GaBN2 (space group P3m1) by MS2 -> volume 9 Å³/atom
L10 FeNi (space group No. 123) by DFT (PBEsol) -> volume 11 Å³/atom; vs experiment: volume 11.49 Å³/atom (diffraction)
ordered MoS₀.₅Se₁.₅ (space group No. 164), P-3m1 configuration, 5% heteroatomic pairs by PBE+D3(BJ) -> volume 19 Å³/atom
SnV₂CGe₂ (space group No. 156) by RPBE (remark: doubtful: it includes the strain energy of another functional's geometry) -> energy of formation 0.4 eV/atom
La₂Ag₄ZnGa (space group No. 166) by DFT-LDA -> volume 21 Å³/atom
PbTiSb₂ (space group No. 160), -3.6% uniaxial strain parallel to [0001] by DFT (PBE) (remark: without LO-TO splitting) -> top optical phonon 249 cm-1
Rb₄TiSe₄ (space group No. 215) by MACE-MPA-0 (machine-learned potential) -> energy of formation -1.2 eV/atom
CuAu-ordered Ga₀.₅Al₀.₅As (space group No. 115), +3% uniaxial strain parallel to [100] by MACE-MPA-0 (machine-learned potential) -> energy relative to the unstrained cell 5.951 meV/atom, uniaxial stress, positive in tension 2.652 GPa